First-principles data

Calculations on Cs₂CuNbSe₄ (space group No. 70) with AM05 yield a cell parameter a of 5.739 Å, a b of 14.816 Å and a c lattice constant of 25.854 Å. Experimentally, it has a = 5.804, b = 14.486, c = 25.418 Å (293 K, diffraction, on the paper's own axes). With DFT (PBEsol), we obtain for A15 V3Ir (space group Pm-3n) a longitudinal acoustic velocity (v_L) of 6.34 km/s, a v_T of 3.48 km/s and a Θ_D of 487 K. When it is measured, the Debye temperature is 445 K (A15).